* hexagonal CuS: GGA-PBE DOS near E<sub>F</sub> (about ±0.4 eV) 0.303 states/eV per atom
* Ni<sub>3</sub>CoSi<sub>8</sub> in Pmmm, at 15 GPa: GGA-PBEsol (remark: doubtful) DOS near E<sub>F</sub> (about ±0.4 eV) 0.144 states/eV per atom
* perovskite VLaO<sub>3</sub> in Pnma, -0.5% biaxial strain in the (001) plane: GGA-PBE DOS near E<sub>F</sub> (about ±0.4 eV) 0.492 states/eV per atom, near-E<sub>F</sub> spin polarization 96.46 %, highest spin moment of any atom 1.756 μB, strain-induced change in total energy 0.561 meV per atom, avg. in-plane stress (+ = tension) -1.173 GPa; vs observed: unstrained VLaO3 (Pnma): ordered moment = 1.2 μB (for V)
* AlB<sub>5</sub>N<sub>4</sub>P<sub>2</sub> in P3m1: LDA (remark: doubtful) DOS near E<sub>F</sub> (about ±0.4 eV) 0.120 states/eV per atom
* SnIn<sub>2</sub>Au<sub>9</sub> in P-3m1: r²SCAN DOS near E<sub>F</sub> (about ±0.4 eV) 0.305 states/eV per atom
* ordered TaTe<sub>0.25</sub>Se<sub>1.75</sub> in P3m1: GGA-PBEsol DOS near E<sub>F</sub> (about ±0.4 eV) 0.663 states/eV per atom
* Fe4AsP in P4mm: TPSS DOS near E<sub>F</sub> (about ±0.4 eV) 0.935 states/eV per atom, highest spin moment of any atom 2.068 μB
* Ni<sub>3</sub>W<sub>2</sub>Si Laves phase, -0.5% uniaxial strain along [0001]: GGA-PBEsol DOS near E<sub>F</sub> (about ±0.4 eV) 0.946 states/eV per atom
* Mo<sub>2</sub>WZrS<sub>8</sub> in Pmm2, +2% uniaxial strain along [100]: TPSS (remark: doubtful: the average over energy may be far from the value at the Fermi level itself, and can even change the other way) DOS near E<sub>F</sub> (about ±0.4 eV) 0.299 states/eV per atom
* NiCo<sub>2</sub>RuSi<sub>8</sub> in Cm: optB88-vdW DOS near E<sub>F</sub> (about ±0.4 eV) 0.385 states/eV per atom
* Ti2NbCo4Al5 in Pm, -2.25% biaxial strain in the (100) plane: r²SCAN DOS near E<sub>F</sub> (about ±0.4 eV) 0.698 states/eV per atom
* NbW3S4Se4 in Pm: GFN1-xTB (tight binding) DOS near E<sub>F</sub> (about ±0.4 eV) 0.310 states/eV per atom
* NbSiCSn in Cm, at 0.5 GPa: revPBE DOS near E<sub>F</sub> (about ±0.4 eV) 0.452 states/eV per atom
* Al<sub>8</sub>Ni<sub>2</sub>PtRu in C2: GGA-PBEsol DOS near E<sub>F</sub> (about ±0.4 eV) 0.452 states/eV per atom
* Pb<sub>4</sub>Zn<sub>4</sub>CoSc<sub>2</sub> in Pmm2: GGA-PBE DOS near E<sub>F</sub> (about ±0.4 eV) 0.519 states/eV per atom
* Hf6TaSi7 in C2/m: RPBE DOS near E<sub>F</sub> (about ±0.4 eV) 0.342 states/eV per atom
* Nb<sub>2</sub>Hf<sub>4</sub>CN<sub>5</sub> in P-3m1: TPSS DOS near E<sub>F</sub> (about ±0.4 eV) 0.238 states/eV per atom
* Ba3RhTaO7 in I4mm: GGA-PBEsol (remark: doubtful) DOS near E<sub>F</sub> (about ±0.4 eV) 0.198 states/eV per atom
* NbAl5 in P6322: r²SCAN (remark: doubtful) DOS near E<sub>F</sub> (about ±0.4 eV) 0.464 states/eV per atom
* Co<sub>8</sub>NbW<sub>2</sub>Ti in P3m1: GGA-PBE DOS near E<sub>F</sub> (about ±0.4 eV) 1.488 states/eV per atom, near-E<sub>F</sub> spin polarization -1.60 %, highest spin moment of any atom 0.176 μB
* AgCu2Al in P3m1, on the lattice of AgCu2Sn: r²SCAN (remark: doubtful) DOS near E<sub>F</sub> (about ±0.4 eV) 0.265 states/eV per atom
* Sn<sub>4</sub>Ge<sub>7</sub>Si in P3m1: LDA DOS near E<sub>F</sub> (about ±0.4 eV) 0.144 states/eV per atom
* Co<sub>2</sub>NiSe<sub>4</sub> in Fd-3m, -3% biaxial strain in the (001) plane: RPBE DOS near E<sub>F</sub> (about ±0.4 eV) 0.479 states/eV per atom
* WReS4 in P21/m, at 6 GPa: r2SCAN+rVV10 DOS near E<sub>F</sub> (about ±0.4 eV) 0.262 states/eV per atom
* AlB<sub>2</sub>Sb<sub>3</sub> in Cmcm: rev-vdW-DF2 (remark: doubtful) DOS near E<sub>F</sub> (about ±0.4 eV) 0.288 states/eV per atom
* TiTaNbRu3 in Pmm2, at 2 GPa: GGA-PBEsol DOS near E<sub>F</sub> (about ±0.4 eV) 0.788 states/eV per atom
* Ag<sub>2</sub>Ba<sub>3</sub> in R-3, -2% uniaxial strain along [11-20]: GGA-PBEsol DOS near E<sub>F</sub> (about ±0.4 eV) 0.910 states/eV per atom, strain-induced change in total energy 1.064 meV per atom, uniaxial stress (tension positive) -0.403 GPa
* Sb<sub>3</sub>Ga<sub>3</sub>N<sub>4</sub>As<sub>2</sub> in P3m1: r²SCAN DOS near E<sub>F</sub> (about ±0.4 eV) 0.269 states/eV per atom
* Pt<sub>2</sub>MoSi<sub>3</sub> in Pmc2<sub>1</sub>: GGA-PBEsol DOS near E<sub>F</sub> (about ±0.4 eV) 0.214 states/eV per atom
* GaIn<sub>3</sub>N<sub>2</sub>As<sub>2</sub> in P-4m2, +2% biaxial strain in the (100) plane: PBE+D3 DOS near E<sub>F</sub> (about ±0.4 eV) 0.185 states/eV per atom
* tetragonal VIr: TPSS DOS near E<sub>F</sub> (about ±0.4 eV) 1.026 states/eV per atom
* Sn<sub>6</sub>Mn<sub>6</sub>Mg in P6/mmm: RPBE DOS near E<sub>F</sub> (about ±0.4 eV) 0.600 states/eV per atom, near-E<sub>F</sub> spin polarization -23.19 %, highest spin moment of any atom 2.533 μB; vs observed: ordered moment = 2.29 μB (single crystal, for Mn, 5 K, single-crystal neutron diffraction)